DFT results

[DFT (PBE)] AlLaH6 (R-3m), neutral lanthanum vacancy, cell size N_atoms = 64 (remark: doubtful: the moment doesn't fit the electron count, so bands are partly filled on this k-mesh): total magnetization of the cell = 1.516 μB, largest atomic spin magnetic moment = 0.038 μB
[DFT-LDA] Cd2Zn8TeS5Se4 (Pm): effective mass of electrons = 0.12 m_0
[DFT (PBEsol)] B20-type RhGe (001) surface, 12.1 Å thick film: calculated band-gap energy = 0.00 eV [experiment: bulk RhGe (P213): band gap = 0 eV (metallic, no gap)]
[r2SCAN meta-GGA] ZrTiSi4 (Amm2), (010) surface, 9.0 Å film: density of states N(E) averaged over approximately EF ± 0.2 eV = 0.479 states/eV per atom
[PBE0@PBE] PtK2H4 (100) surface (I4/mmm), 11.4 Å thick film: electron affinity = 1.76 eV
[r2SCAN meta-GGA] InGa3As4 (P3m1), Sb substituting for As (site 7 of 8), 1 in 24: cell parameter a = 4.084 Å, c-axis length = 27.03 Å, mean dopant–neighbour distance over the 4 closest atoms = 2.621 Å, change in average atomic volume = 0.981 %
[r2SCAN meta-GGA] Zn2Mg3O5, slab cut parallel to the (100) plane, slab thickness ca. 13 Å, Miller indices {211} in the underlying cubic lattice, Sn substitution at the outermost Zn positions: ionization potential (IP) = 5.20 eV
[DFT (PBE)] Sn2NbS6 (P-3m1): density of states N(E) averaged over approximately EF ± 0.4 eV = 0.229 states/eV per atom
[DFT-LDA] theta-TaN (P-6m2), (11-20) surface, 13.2 Å film (remark: doubtful: it includes the strain energy of another functional's geometry): γ_surf = 3.63 J m⁻²
[DFT (PBEsol)] HfZr2TiO8 (P-42m), La substituting for Zr, 1 in 4: total magnetization of the cell = 0.999 μB, largest atomic spin magnetic moment = 0.108 μB
[PET-OMAD-S (machine-learned potential)] WGeSi (I4mm), (110) surface, 4.6 Å film: γ_surf = 1.94 J m⁻²
[PBE+D3(BJ)] ReMoS4 (Pmmn), 2D slab, 1L: heat of formation = -0.60 eV/atom
[PBE+D3] AlGaN2, slab cut parallel to the (100) plane, thickness ≈ 10 Å, indexed as {11-20} in the underlying hexagonal cell: ionization potential (IP) = 5.85 eV
[PBE0@PBE] PtSnS4 (P2/m), 2D slab, 2 monolayers: calculated smallest valence-to-conduction band gap at the same k-point = 2.856 eV
[DFT-LDA] Sn2GeSi (11-20) surface (P3m1), hydrogen-terminated film, 6.4 Å thick: electron affinity = 3.50 eV
[HSE06@PBE] 2H-WTe2 (P63/mmc): calculated smallest valence-to-conduction band gap at the same k-point = 1.507 eV
[DFT (PBE)] Ca4CTeI2 (010) surface (C2/m), 8.3 Å thick film: ionization potential (IP) = 3.19 eV
[DFT (PBE)] NbSiC2 (P6_3mc): V/N = 12.4 Å^3/atom
[PBE+D3] AlInMgO4 (R3m), mercury-on-aluminum substitution, 1/4 substitution: calculated max. energy gap near EF = 1.343 eV, calculated energy gap between occupied and unoccupied states = 0.000 eV
[r2SCAN meta-GGA] WCrMo2B16 (P-1) (remark: doubtful: it includes the strain energy of another functional's geometry): heat of formation = -0.16 eV/atom
[MEAM (force field)] rock-salt TiN (001) surface, 16.8 Å thick film: γ_surf = 2.30 J m⁻²
[r2SCAN meta-GGA] GaAs, slab cut parallel to the (110) plane, approximately 8 Å thick, with Sb on the outermost As sites: electron affinity = 3.86 eV
[MS2] GeSe, thallium-on-germanium substitution in a sheet, 25% Tl doping (remark: doubtful): WF = 4.45 eV
[DFT (PBEsol)] YSc2InAlN5 (Imm2) (remark: doubtful: the cell and its end members may not have kept one structure): ΔH_mix relative to Sc3InAlN5 (Imm2) and Y3InAlN5 (Imm2) = 4.2 meV per atom